Computed values

We ran DFT-r2SCAN on GdNi4Si [Cmmm, orthorhombic] and found that its net magnetic moment μ is 1.2 μB per atom. Measurements on it find a saturation moment per atom of 1.2 μB (powder, 5 K, magnetisation in 50 kOe).

When K2SrNp2O7 [I4/mmm, tetragonal] is calculated with DFT-r2SCAN, the net magnetic moment μ is 0.0 μB per atom.